Simulation summary

zinc gallium selenide in Ama2; PET-MAD-S 1.6 (machine-learned potential); atomic volume: 24 Å³ per atom
Ni₃Ag₃Sn₂ in Pm; PET-OMat-S (machine-learned potential); atomic volume: 16 Å³ per atom
boehmite (HAlO₂) in Cmc2₁, (010)-plane biaxial strain: -0.8%; LDA; atomic volume: 7 Å³ per atom [measured: unstrained HAlO2 (Cmc21): volume 8.16 Å³/atom (diffraction)]
silicon carbide in Pmm2; SevenNet-l3i5 (machine-learned potential); atomic volume: 11 Å³ per atom [measured: SiC (R3m): volume 10.33 Å³/atom (diffraction)]
MgSnO₂ in P2₁/m; r2SCAN+D3(BJ); atomic volume: 16 Å³ per atom
Ga₂AlN₃ in Cm; MACE-MPA-0 (machine-learned potential); atomic volume: 11 Å³ per atom
Hg₅S₃SeTe in R3m; CHGNet 0.3.0 (machine-learned potential); atomic volume: 29 Å³ per atom
ordered In₀.₇₅Ga₀.₂₅Sb in R3m; PBEsol; atomic volume: 33 Å³ per atom
cupric oxide in P6₃mc; LDA; atomic volume: 11 Å³ per atom [measured: CuO (C2/c): volume 10.11 Å³/atom (diffraction)]
TaNbP2 in Pmm2, -2% biaxial strain in the (001) plane; PBEsol; atomic volume: 15 Å³ per atom
SnGe₆Pb in Pm; GFN1-xTB (tight binding); atomic volume: 27 Å³ per atom
LiBiO3 in R-3c; LDA; atomic volume: 12 Å³ per atom